DFT-PBEsol gives Ba2PrCu3O7 (space group No. 47) a D(E) averaged from about 0.4 eV below to about 0.4 eV above E_F of 0.730 states/eV per atom, a spin polarization near E_F of 59.08 % and a maximum spin magnetic moment on a single atom of 1.251 μB. Experimentally, Ba2PrCu3O7 (Pmmm) has an ordered moment of 0.79 μB (for Pr, neutron diffraction).
MACE-MPA-0 (machine-learned potential) gives SnZnO2 (space group No. 160) a heat of formation of -1.25 eV per atom.
Tersoff (force field) predicts that ordered Ge0.4Si0.6 (space group No. 160) (+2% isotropic strain within the (0001) plane) has a mean atomic volume of 21.7 Å^3/atom.
PBE+U predicts that Sr2NiSn3O9 (space group No. 42) has a magnetic moment of 0.13 Bohr magnetons per atom.
rev-vdW-DF2 gives boron nitride (space group No. 42) a computed energy gap of 3.35 eV. In experiments on BN (hexagonal, P63/mmc), the band gap is 6.4 eV (approximate).
DFT-PBEsol gives PdInSn (space group Amm2) a mean atomic volume of 20.7 Å^3/atom.
PET-OMAD-S (machine-learned potential) gives ordered Cd0.5Zn0.5S (space group No. 156) a bulk modulus B_0 of 66 GPa.
DFT (LDA) gives CdHg2STe2 (space group No. 156) a mean atomic volume of 30.6 Å^3/atom.
DFT-r2SCAN predicts that alpha-molybdenum digermanide (+1% [001] uniaxial strain) has a D(E) averaged from about 0.4 eV below to about 0.4 eV above E_F of 0.127 states/eV per atom, a strain energy per atom of 1.499 meV per atom and a uniaxial stress (+ tensile, − compressive) of 3.198 GPa.
GW (G0W0 from PBE) gives rock-salt SrTe (space group Fm-3m) (+1.6% biaxial strain in the (001) plane) a computed minimum direct energy gap of 3.538 eV. When unstrained SrTe (Fm-3m) is measured, the smallest direct gap is 3.6 eV (optical spectroscopy).
DFT-PBE predicts that Ta2WMo3 (space group Amm2) (+4.5% shear strain between [001] and [100]) has a D(E) averaged from about 0.2 eV below to about 0.2 eV above E_F of 0.518 states/eV per atom, a strain energy per atom of 11.51 meV per atom and a τ_shear of 4.963 GPa.
HSE06@PBE predicts that CdZnSSe (space group No. 156) has a computed minimum direct energy gap of 2.192 eV. Measurements on Cd0.5Zn0.5S0.5Se0.5 (wurtzite, P63mc) find a band gap of 2.43 eV (film, 300 K, optical transmission).
PW91 gives rock-salt TiN (space group Fm-3m) a mean atomic volume of 9.6 Å^3/atom. Experiment gives TiN (Fm-3m) a volume of 9.51 Å³/atom (diffraction).
DFT-PBEsol predicts that In4TeSe2S (space group Fmm2) (-1% biaxial strain in the (001) plane) has a strain energy per atom of 1.121 meV per atom and a mean in-plane stress σ_∥ (positive = tensile) of -0.673 GPa.
mBJ gives ordered Ta0.5Nb0.5P (space group No. 5) (-0.5% isotropic strain within the (010) plane) a computed energy gap of 0.00 eV.
PET-OMAD-S (machine-learned potential) predicts that NbSiC2 (space group No. 186) (remark: without LO-TO splitting) has a highest optical phonon frequency at Γ of 726 cm^-1.
MACE-MPA-0 (machine-learned potential) gives MgAl (space group Pm-3m) a mean atomic volume of 19.5 Å^3/atom.
DFT-r2SCAN gives InGa2Bi3 (space group No. 119) a D(E) averaged from about 0.2 eV below to about 0.2 eV above E_F of 0.094 states/eV per atom.
PET-OMat-S (machine-learned potential) gives ordered RuGe0.5Si0.5 (space group No. 4) (+1% isotropic strain within the (001) plane) (remark: without LO-TO splitting) a highest optical phonon frequency at Γ of 406 cm^-1.
DFT-PBE gives Hf2ZrO6 (space group No. 164) a computed energy gap of 3.60 eV.
DFT-PBEsol predicts that AlGaMgO4 (space group R3m) (at 9 GPa) (remark: without LO-TO splitting) has a highest optical phonon frequency at Γ of 756 cm^-1.
DFT-PBE gives LaRu3Si2 (space group P6/mmm) (at 4 GPa) a mean atomic volume of 16.5 Å^3/atom. Measurements on LaRu3Si2 (P63/m) at ambient pressure find a volume of 16.55 Å³/atom (diffraction).
PBE+U predicts that KMnV2O7 (space group No. 13) has a mean atomic volume of 12.9 Å^3/atom.
DFT-r2SCAN gives Hg2STe (space group P4/mmm) a D(E) averaged from about 0.2 eV below to about 0.2 eV above E_F of 0.437 states/eV per atom and a Fermi-surface average of v_F of 6.546 10⁵ m/s.
DFT-PBE gives Ti3Mo5N8 (space group No. 25) ([001] axis strained by +3%, remaining dimensions unchanged) a D(E) averaged from about 0.4 eV below to about 0.4 eV above E_F of 0.351 states/eV per atom, a strain energy per atom of 14.40 meV per atom and a uniaxial stress (+ tensile, − compressive) of 15.28 GPa.
r2SCAN+D3(BJ)-ATM predicts that copper(I) vanadate (space group No. 121) has a computed minimum direct energy gap of 0.557 eV. As measured, Cu3VO4 (I-42m) has an optical gap of 1.17 eV (roughly, at an unstated temperature, by diffuse reflectance, on a powder).
PET-OMat-S (machine-learned potential) predicts that SrCuNiAs2 (space group No. 119) (+1.5% isotropic strain within the (110) plane) has a mean atomic volume of 18.6 Å^3/atom.
DFT (LDA) predicts that Pd4Au3Ag2In3 (space group P-3m1) (remark: doubtful: it includes the strain energy of another functional's geometry) has a heat of formation of -0.29 eV per atom.
DFT-PBE predicts that GaAl2Sb3 (space group No. 8) (Imm2 ordering) has a computed energy gap of 0.70 eV.
DFT-PBE gives rutile-type silica a mean atomic volume of 8.0 Å^3/atom. Experimentally, it has a volume of 7.77 Å³/atom (diffraction).
DFT-HSE06 gives ScAlO3 (space group R32) a computed energy gap of 6.32 eV.
SevenNet-l3i5 (machine-learned potential) gives zinc-blende GaP (space group F-43m) an E − E_WZ of -4.93 meV per atom.